Computed values

| Crystal | Space group | System | experiment | Theory | Remark | Result |
|---|---|---|---|---|---|---|
| IrRh | R$\bar{3}$m | - | - | TM | - | volume 14 Å³/atom |
| 2H-GaP | - | +1.5% equibiaxial strain in (11$\bar{2}$0) | - | GFN1-xTB (tight binding) | - | energy relative to the unstrained cell 4.416 meV/atom; mean in-plane stress, positive in tension 2.070 GPa |
| Ba$_{2}$AgAs | Fm$\bar{3}$m | - | - | r²SCAN | - | density 5.866 g/cm³; mean distance to the nearest neighbour 3.478 Å; lattice constant a 8.031 Å; mean distance from the Ba site to its 8 nearest neighbours 3.478 Å |
| TaW$_{5}$ | Cmmm | 6 GPa | - | HSE | - | lowest optical phonon at the zone centre (negative if imaginary) 159.9 cm⁻¹ |
| Mg2ZnO3 | Cc | +2.4% biaxial strain in the (001) plane | - | GGA-PBEsol | - | volume 12 Å³/atom |
| Ti$_{3}$S$_{2}$Se$_{4}$ | P$\bar{3}$m1 | - | - | LDA (VWN) | - | density of states within about 0.2 eV of the Fermi level 0.307 states/eV per atom |
| rock-salt ScS | Fm$\bar{3}$m | +1.2% [110] uniaxial strain | unstrained ScS (Fm-3m): volume 17.23 Å³/atom (diffraction) | DFT-LDA | - | volume 17 Å³/atom |
| Si$_{2}$CN$_{4}$ | Aea2 | sheared by +0.75% between the [001] and [100] axes | - | GGA-PBEsol | without LO-TO splitting | highest zone-center phonon 2307 cm-1 |
| Ag2HgSiTe4 | I-42m | - | - | r²SCAN | - | shear modulus (Hill average) 14.47 GPa; Young's modulus (Hill average) 39.17 GPa; elastic constant C11 56.79 GPa; elastic constant C12 37.50 GPa; elastic constant C13 39.04 GPa; elastic constant C33 55.71 GPa |
| Cs₂SeSO₅ | No. 1 | - | - | r²SCAN | - | elastic Debye temperature 137.9 K |
| YRh2NiB | P4/mmm | +1% uniaxial strain along [100] | - | r²SCAN | - | volume 14 Å³/atom |
| InGaAl2Sb4 | P-4m2 | - | - | PET-MAD-S 1.6 (machine-learned potential) | - | volume 31 Å³/atom |
| Cu$_{2}$In | Cmcm | 2 GPa | - | HSE | - | calculated band gap 0.0 eV |
| CdSbO$_{2}$F | P2$_{1}$/m | +0.5% equibiaxial strain in (100) | - | HSE06+D3(BJ) | - | calculated band gap 3.2 eV |
| CrCoPt$_{2}$ | P4/mmm | - | - | r²SCAN | - | density 14.80 g/cm³; mean distance to the nearest neighbour 2.683 Å |
| WO3 | P-421m | - | WO3 (P21/c): volume 13.24 Å³/atom (diffraction) | rVV10 | - | volume 14 Å³/atom |
| PtN$_{2}$O$_{2}$ | R$\bar{3}$m | 2 GPa | - | HSE06+D3 | without LO-TO splitting | highest zone-center phonon 2572 cm-1 |
| BeMgZn$_{2}$S$_{4}$ | P$\bar{4}$2m | -0.5% equibiaxial strain in (100) | - | r²SCAN | - | lattice constant c 5.235 Å; density 3.225 g/cm³; mean distance to the nearest neighbour 2.228 Å; shortest distance from S to its first shell of neighbours 2.149 Å; longest distance from S to its first shell of neighbours 2.406 Å; strain normal to the (100) plane 0.551 % |
| LaScPt$_{2}$Zn | I$\bar{4}$m2 | +1.5% equibiaxial strain in (001) | - | PET-OMAD-S (machine-learned potential) | - | energy relative to the unstrained cell 3.419 meV/atom; mean in-plane stress, positive in tension 1.734 GPa |
| BiS$_{2}$ | C2/c | - | - | r²SCAN | - | density 5.966 g/cm³; mean distance to the nearest neighbour 2.571 Å; lattice constant a 12.55 Å; lattice constant b 7.149 Å; lattice constant c 7.255 Å; β of the conventional cell 110.9 ° |
| Be$_{2}$Au | Fd$\bar{3}$m | - | - | PET-OMat-S (machine-learned potential) | - | volume 11 Å³/atom |
| ScSbO$_{4}$ | Cmmm | at the lattice parameters of ScBiO$_{4}$ | - | PET-OMAD-S (machine-learned potential) | without LO-TO splitting | highest zone-center phonon 650 cm-1 |
| 2H-SnS2 | P-3m1 | - | SnS2 (P-3m1): thermal conductivity 3.45 W/(m K) (nanostructure, 16 nm, in the basal plane, 295 K, microfabricated thermoelectric measurement platform) | rVV10 | doubtful: two programs disagree under rVV10 | lattice thermal conductivity along the c axis at 300 K 2.165 W/(m K) |
| Nd$_{2}$AuZnSi$_{2}$ | P$\bar{6}$m2 | 6 GPa | - | r²SCAN | - | volume 21 Å³/atom |